Computed values

ordered Cd0.5Hg0.5Te (space group P3m1) by PET-OMAD-S (machine-learned potential) -> atomic volume 34.4 Å³ per atom
α-Sn (space group Fd-3m), -1.6% uniaxial strain along [110] by PBEsol -> compression modulus 44 GPa [experiment: unstrained Sn (α (diamond cubic), Fd-3m): bulk modulus 42.6 GPa]
hcp Tc by PBEsol -> electron-phonon resistivity at 300 K 13.7 μΩ-cm [experiment: resistivity 18.5 μΩ cm (hcp, 298 K)]
ZnSiN2 (space group P3m1), (10-10) plane strained biaxially by +2% by GW (G₀W₀@PBE) -> computed Eg^dir 1.796 eV
CoTe (space group P63/mmc) by r2SCAN -> atomic volume 17.2 Å³ per atom
2H-LiNbS2, uniaxial [0001] strain of -0.5% by PET-MAD-S 1.6 (machine-learned potential) -> atomic volume 15.8 Å³ per atom [experiment: unstrained LiNbS2 (P63/mmc): volume 15.49 Å³/atom (diffraction)]
NiTi2 (space group P-3m1) by PBE -> computed VBM–CBM gap 0.00 eV
RuAgPt2 (space group P3m1) by PBEsol -> density ρ 16.57 g cm⁻³, mean NN distance 2.694 Å, a 2.735 Å, c-axis length 9.270 Å, Pt-site bond length averaged over the 12 nearest neighbours 2.772 Å
GaAl2P3 (space group I-4m2), uniaxial [001] strain of -0.8% by PBEsol (remark: without LO-TO splitting) -> highest optical phonon frequency at Γ 447 cm⁻¹
ordered Sn0.5Si0.5O2 (space group I-4) by LDA (remark: doubtful) -> mh* (harmonic average over directions) 4.597 m0
TiF2 (space group Fm-3m) by WC -> net magnetic moment μ 0.67 μB/atom
VWSi4 (space group Cmmm) by r2SCAN (remark: without LO-TO splitting) -> highest optical phonon frequency at Γ 440 cm⁻¹
Ba2N (space group R-3m), at 0.5 GPa by r2SCAN+rVV10 -> atomic volume 33.9 Å³ per atom [experiment: Ba2N (R-3m) at ambient pressure: volume 35.03 Å³/atom (293 K, diffraction)]
beta-cristobalite SiO2 (space group I-42d), (001) plane strained biaxially by +2% by PET-OMAD-S+D3(BJ) (machine-learned potential) -> E(ε) − E(0) 1.284 meV per atom, direction-averaged in-plane stress σip (positive for tension) 0.709 GPa
NaCl-type SrSe, at p = 8 GPa by PBEsol0 -> computed VBM–CBM gap 3.56 eV [experiment: SrSe (NaCl type, Fm-3m) at ambient pressure: optical gap 3.73 eV (300 K, absorption edge)]
cubic Mg2Si, (110) plane strained biaxially by +0.5% by PET-OMAD-S (machine-learned potential) -> E(ε) − E(0) 0.390 meV per atom, direction-averaged in-plane stress σip (positive for tension) 0.589 GPa